Computed values

With r2SCAN, we obtain for rhombohedral AgAl (R-3m, no. 166) a density of states within about 0.2 eV of the Fermi level of 0.298 states/eV per atom.
Calculations on tetragonal LiNbO3 (lithium niobate) (P4mm, no. 99) with PBEsol yield a computed band gap of 1.80 eV. Experimentally, LiNbO3 (R3c) has an optical gap of 3.8 eV (single crystal, approximate, absorption edge at 330 nm).
With SevenNet-0 (machine-learned potential), we obtain for monoclinic Ta3Hf2C5 (C2/m, no. 12) a volume of 11.7 Å³ per atom.
Calculations on rutile titanium dioxide (P42/mnm, no. 136) (+1.5% biaxial strain in the (001) plane) with GFN1-xTB (tight binding) yield a volume of 9.5 Å³ per atom. Measurements on unstrained TiO2 (P42/mnm) find a volume of 10.39 Å³/atom (300 K, diffraction).